| Crystal | Symmetry | Case | Functional | Remark | Result | measured |
|---|---|---|---|---|---|---|
| MnPtSb | F-43m | - | SCAN | doubtful: it includes the strain energy of another functional's geometry | formation energy -0.7 eV per atom | - |
| K2Bi2Co2O7 | C2/m, No. 12 | - | r2SCAN | - | largest spin moment on one atom 2.870 μB | - |
| Ta2NbN3 | P3 | -2.4% uniaxial strain along [11-20], other dimensions held | r2SCAN | - | mean distance to the nearest neighbour 2.065 Å; shortest distance from Nb to its first shell of neighbours 2.025 Å; longest distance from Nb to its first shell of neighbours 2.172 Å | - |
| ordered Hf0.75Ti0.25O2 | Cmmm, No. 65 | - | SevenNet-0 (machine-learned potential) | - | volume 12 Å³ per atom | - |
| Co5Ag6Cu | P3m1, No. 156 | -3.6% biaxial strain in the (10-10) plane | r2SCAN | - | magnetic moment 0.8 μB per atom | - |
| Sc6InN7 | R-3m, No. 166 | - | MACE-MPA-0 (machine-learned potential) | - | lowest optical phonon at the zone centre (negative if imaginary) 76.80 cm⁻¹ | - |
| Ti8N5 | P-4m2 | +1.5% biaxial strain in the (100) plane | LDA | - | density of states within about 0.4 eV of the Fermi level 0.569 states/eV per atom | - |
| calcite-type zinc carbonate | - | +1.5% biaxial strain in the (0001) plane | PBEsol | - | strain normal to the (0001) plane -1.533 % | - |
| GaBi | F-43m | on the lattice of GaSb | PBE+D3 | - | bulk modulus 63 GPa | - |
| bismuth antimonate (BiSbO4) | Cmmm, No. 65 | +0.8% uniaxial strain along [010] | GW (G₀W₀@PBE) | - | calculated smallest direct gap 2.743 eV | - |
| Ni3AgZn4 | Cmmm, No. 65 | - | PBEsol | - | density of states within about 0.2 eV of the Fermi level 0.388 states/eV per atom | - |
| TiWRu3Ni3 | Pmm2 | - | rSCAN | doubtful: it includes the strain energy of another functional's geometry | formation energy -0.2 eV per atom | - |
| SnGeBi4S8 | - | sheet | PW91 | - | ionization energy 5.9 eV | - |
| strontium iron niobate (Sr2FeNbO6) | P4/mmm, No. 123 | - | PET-OMat-S (machine-learned potential) | - | volume 13 Å³ per atom | - |
| PbMg3S4 | R3m | at 1 GPa | BLYP | - | electron effective mass 0.83 electron masses | - |
| ordered Ga0.625Al0.375Se | P3m1, No. 156 | - | PBE+D3(BJ) | - | formation energy -0.6 eV per atom | - |
| scandium niobate (ScNbO4) | P-4m2, No. 115 | - | LAK | - | hole mass (harmonic mean over directions) 1.335 m_e | - |
| Ru3NiSi4 | Pm, No. 6 | -3.6% biaxial strain in the (100) plane, other dimensions held | PBEsol | - | mean distance to the nearest neighbour 2.333 Å; shortest distance from Ru to its first shell of neighbours 2.338 Å; longest distance from Ru to its first shell of neighbours 2.429 Å | - |
| zinc-blende manganese selenide | - | - | AM05 | not the ground state | magnetic moment 2.5 μB per atom | - |
| Ti3Mo3Al2C4 | P3m1, No. 156 | - | r2SCAN | - | density of states within about 0.4 eV of the Fermi level 0.408 states/eV per atom | - |
| ordered Sn0.125Si0.375Ge0.5 | R3m, No. 160 | -2.25% biaxial strain in the (0001) plane | r2SCAN | - | density of states within about 0.2 eV of the Fermi level 0.068 states/eV per atom | - |
| CoAgCu2 | C2/m, No. 12 | +2% biaxial strain in the (001) plane | MACE-MPA-0 (machine-learned potential) | - | volume 14 Å³ per atom | - |
| BN | - | sheet, +0.75% biaxial strain in its plane | PBEsol | - | electron affinity 1.3 eV | - |
| ordered CdSe0.8Te0.2 | I-4m2, No. 119 | - | r2SCAN | - | calculated smallest direct gap 0.817 eV | CdSe0.8Te0.2 (alloy, P63mc): band gap 1.56 eV (film, optical absorption) |
| ordered Ba0.5Sr0.5Si2 | I-4m2, No. 119 | - | PBE | - | density of states within about 0.2 eV of the Fermi level 0.294 states/eV per atom | - |
| ZrSnS4 | - | two-dimensional structure | HSE06 | - | ionization energy 7.2 eV | - |
| Na4SnO3 | Cc, No. 9 | -0.8% biaxial strain in the (100) plane | PBEsol | - | electron effective mass 1.39 electron masses | - |
| rock-salt chromium nitride | - | - | MACE-MPA-0 (machine-learned potential) | not the ground state | bulk modulus 145 GPa | bulk modulus 257 GPa (powder, 300 K, synchrotron X-ray diffraction in a large-volume press) |
| MnNiSe2 | P-3m1, No. 164 | at 2.5 GPa | PBEsol | - | lattice constant a 3.597 Å; lattice constant c 5.479 Å; density 7.346 g/cm³; mean distance to the nearest neighbour 2.469 Å; mean distance from the Mn site to its 8 nearest neighbours 2.581 Å | - |
| ordered W0.5Mo0.5Te2 | - | two-dimensional structure, -0.8% biaxial strain in its plane | HSE06 | - | electron affinity 3.5 eV | - |
| Zr2WVO8 | Cmmm, No. 65 | - | PBEsol | - | formation energy -2.7 eV per atom | - |
| Ge3N4 | P31c | -0.75% uniaxial strain along [1-100] | PET-OMAD-S (machine-learned potential) | - | volume 12 Å³ per atom | - |